Computed values

formula; space group; case; experiment; theory; remark; result
NbTiZnIn; P4mm, #99; -; -; DFT-PBEsol; -; formation energy per atom -0.14 eV atom⁻¹
Mg3CaO4; Pmmm, #47; -; -; rigid-ion Morse (force field); -; cell volume per atom 10.7 Å³/atom
Hf2ZrC2; R-3m, #166; -; -; DFT-HSE06; without LO-TO splitting; highest Γ-point phonon frequency 596 cm^-1
Ti3MnFe2; P4/mmm, #123; at p = 2 GPa; -; DFT-r2SCAN; -; calculated energy band gap 0.00 eV
tetragonal YNbO4; I41/a; +0.75% uniaxial strain along [001]; "unstrained YNbO4 (fergusonite, tetragonal, I41/a): density 5.7 g/cm³ (natural mineral); unstrained YNbO4 (scheelite, I41/a): a = 5.16, c = 10.91 Å"; DFT-r2SCAN; -; "unit cell dimension a 5.191 angstrom; c lattice constant 11.06 angstrom; theoretical density 5.476 g cm⁻³; average nearest-neighbor distance ⟨dNN⟩ 1.950 angstrom; shortest O nearest-neighbour distance 1.873 angstrom; maximum first-shell O–neighbour separation r_max 1.873 angstrom"
Al7P4As3; R3, #146; -; -; BEEF-vdW; -; effective mass of electrons 0.34 m_e
HfTiMnRu; P4mm; -; -; DFT-PBEsol; -; magnetization M 0.13 μ_B/atom
TaVMoCu; F-43m, #216; -; -; vdW-DF2; -; "average DOS within approximately ±0.2 eV of the Fermi level 1.134 states/eV per atom; average band velocity magnitude at EF 2.484 10⁵ m/s; DOS spin polarization near EF -2.33 %; maximum local spin moment 0.475 Bohr magnetons"
CrB-type VB; Cmcm; -; volume 9.16 Å³/atom (295 K, diffraction); PET-OMAD-S (machine-learned potential); -; cell volume per atom 8.9 Å³/atom
NaCdP; P-6m2, #187; -; -; PET-OMat-S (machine-learned potential); -; "Voigt–Reuss–Hill shear modulus 10.19 GPa; E_VRH 27.67 GPa; c11 97.59 GPa; c12 65.64 GPa; c13 -5.40 GPa; c33 43.34 GPa"
AlBP2; Pmn2_1, #31; +0.75% strain applied along the [100] axis; -; LC-ωPBE; -; calculated energy band gap 5.90 eV
CsKCd2SPo2; Cm, #8; (001)-plane biaxial strain: +2.4%; -; DFT-HSE06; -; lowest optical phonon frequency at Γ (imaginary shown as negative) 38.98 cm^-1
NbW2Mo9; Immm; -; -; r2SCAN+SOC; -; "average DOS within approximately ±0.4 eV of the Fermi level 0.531 states/eV per atom; mixing energy relative to NbMo3 and WMo3 in the Immm structure -4.389 meV per atom"
Ti3AuZn2; P4mm; -; -; WC; -; average DOS within approximately ±0.2 eV of the Fermi level 0.640 states/eV per atom
InGaAs2; Pmm2; -; -; PET-MAD-S 1.6 (machine-learned potential); -; formation energy per atom 0.05 eV atom⁻¹
ScPtCu2; P4/mmm; at 10 GPa; -; DFT-HSE06; -; cell volume per atom 14.0 Å³/atom
Ba; Im-3m; +3% biaxial strain in the (001) plane; unstrained Ba (Im-3m): resistivity 34.3 μΩ cm (300 K), resistivity 36 μΩ cm (293 K, electrical conductivity); DFT-r2SCAN; -; "basal-plane resistivity due to electron-phonon scattering at room temperature 26.07 uOhm cm; c-axis electron-phonon resistivity at room temperature 27.82 uOhm cm; electron-phonon mass enhancement parameter λ 0.218; conduction-electron mean free path at room temperature 14.32 nm"
ordered ZnS0.5Se0.5; P3m1, #156; (0001)-plane biaxial strain: +1%; -; DFT-r2SCAN; -; "elastic strain energy 1.817 meV per atom; average in-plane normal stress (+ tensile, − compressive) 1.430 GPa"
zinc molybdenum oxide (ZnMoO4); I4_1/a, #88; at p = 8 GPa; ZnMoO4 (P-1) at ambient pressure: volume 14.27 Å³/atom (diffraction); PBEsol+U; doubtful: it relaxed to a cell whose proportions differ from the given one's by over 8%; cell volume per atom 9.4 Å³/atom
germanium disulphide (GeS2); P4_12_12, #92; -; GeS2 (amorphous): optical gap 3.2 eV (298 K, approximate); DFT-HSE06; -; calculated energy band gap 2.92 eV
Cs3TaS2Se2; Fmm2; +1% biaxial strain in the (001) plane; -; DFT-HSE06; -; "unit cell dimension a 10.88 angstrom; b 13.53 angstrom; c lattice constant 8.850 angstrom; theoretical density 4.088 g cm⁻³; average nearest-neighbor distance ⟨dNN⟩ 2.776 angstrom; shortest S nearest-neighbour distance 2.253 angstrom"
KAgF6; R-3m, #166; at p = 4.5 GPa; -; DFT-r2SCAN; without LO-TO splitting; highest Γ-point phonon frequency 648 cm^-1
AlBAsSb; Pmm2, #25; (001)-plane biaxial strain: -0.5%; -; DFT-PBEsol; -; "average DOS within approximately ±0.2 eV of the Fermi level 0.088 states/eV per atom; elastic strain energy 0.492 meV per atom; average in-plane normal stress (+ tensile, − compressive) -0.710 GPa"
GaAlNP; R3m, #160; -; -; DFT-PBEsol; without LO-TO splitting; highest Γ-point phonon frequency 666 cm^-1